First-principles data

## Ag$_4$ZnCdO$_8$ (F$\bar{4}$3m)
SevenNet-l3i5 (machine-learned potential) results
volume: 13.7 Å³/atom

## Cs$_2$NaNbOH$_5$ (I4mm)
SevenNet-0 (machine-learned potential) results
volume: 20.3 Å³/atom

## ordered AlAs$_{0.8}$Sb$_{0.2}$ (R$\bar{3}$m)
PET-OMAD-S (machine-learned potential) results
volume: 19.0 Å³/atom

## MnPtS4 (C2/m)
rev-vdW-DF2 results
volume: 17.8 Å³/atom

## WAu5 (P-62m)
EAM (force field) results
volume: 17.3 Å³/atom

## Ag$_2$CdSiSe$_2$Te$_2$ (Fmm2)
DFT (PBEsol) results
volume: 27.7 Å³/atom

## Zr$_4$CoNi$_3$Ge$_4$ (I$\bar{4}$2m)
PET-OMat-S (machine-learned potential) results
volume: 16.0 Å³/atom

## C$_7$H$_9$NO$_2$Se (P1)
PET-OMAD-S+D3(BJ) (machine-learned potential) results
volume: 9.5 Å³/atom

## In$_3$BP$_4$ (Amm2)
SCAN+rVV10 results
volume: 21.6 Å³/atom

## trichromium silicide (Pm$\bar{3}$n), (001)-plane biaxial strain: +3%
r2SCAN meta-GGA results
volume: 11.7 Å³/atom
measured: unstrained Cr3Si (Pm-3n): volume = 11.81 Å³/atom (diffraction)

## Y$_4$Zn$_4$AlPb (P4/m)
PET-MAD-S 1.6 (machine-learned potential) results
volume: 22.2 Å³/atom

## Fe4Co6Pd5Pt (P-1)
EAM (force field) results
volume: 12.7 Å³/atom

## Na$_2$MnSnO$_4$ (P2/m), ferromagnetic (010) sheets with alternating magnetization
r2SCAN meta-GGA results
volume: 11.8 Å³/atom

## Sc$_2$TaC$_2$ (C2/c), (001)-plane biaxial strain: -2%
HSE06 hybrid DFT results
volume: 14.0 Å³/atom

## CaIn$_2$Sb (P4/mmm)
WC results
volume: 26.4 Å³/atom

## strontium monoxide (Pm$\bar{3}$m), 20 GPa
r2SCAN meta-GGA results
volume: 13.0 Å³/atom
measured: SrO (Fm-3m) at ambient pressure: volume = 14.99 Å³/atom (diffraction)

## NbAuMg (P63/mmc)
MS1 results
volume: 17.3 Å³/atom

## Ba$_3$As$_2$S$_8$ (P$\bar{3}$m1), (0001)-plane biaxial strain: -1.5%
PET-MAD-S 1.6+D3(BJ) (machine-learned potential) results
volume: 25.8 Å³/atom

## half-Heusler ScNiSb (F-43m)
BLYP results
volume: 19.9 Å³/atom

## tantalum monophosphide (I4$_1$md), +1% strain applied along the [001] axis
SCAN+rVV10 results
volume: 15.5 Å³/atom

## V$_2$MoCoIr$_2$Si$_3$ (Amm2)
MACE-MPA-0 (machine-learned potential) results
volume: 13.2 Å³/atom

## Sc$_2$FeAl$_4$Sn$_2$ (I4/mmm)
TM results
volume: 18.5 Å³/atom

## KTlMnSnI$_6$ (R3)
HSE06 hybrid DFT results
volume: 41.7 Å³/atom

## Ta$_2$Nb$_2$VN$_5$ (P$\bar{6}$m2), (0001)-plane biaxial strain: +3%
PET-OMAD-S (machine-learned potential) results
volume: 10.7 Å³/atom

## CdTiN$_2$ (I$\bar{4}$2d)
MACE-MPA-0 (machine-learned potential) results
volume: 14.1 Å³/atom

## Ga3Se2S (P3m1), -1.5% biaxial strain in the (0001) plane
rev-vdW-DF2 results
volume: 23.3 Å³/atom

## Cs$_2$InCl$_5$ (P4/mmm), -0.5% strain applied along the [100] axis
DFT (PBEsol) results
volume: 34.7 Å³/atom

## Fe$_{14}$CoNi (I4/mmm), (001)-plane biaxial strain: -1%
DFT (PBEsol) results
volume: 10.9 Å³/atom

## TiTeSe$_2$ (Pm), +1.2% strain applied along the [100] axis
r2SCAN+D3(BJ) results
volume: 23.3 Å³/atom

## Cs$_2$PbF$_6$ (Fm$\bar{3}$m)
DFT (PBEsol) results
volume: 21.9 Å³/atom

## Rb2Ge3Te5 (C2/m)
HISS results
volume: 36.2 Å³/atom

## Hf$_4$Zr$_4$Mo$_3$WIr$_4$ (P$\bar{4}$3m), (001)-plane biaxial strain: +1.5%
DFT (PBEsol) results
volume: 17.6 Å³/atom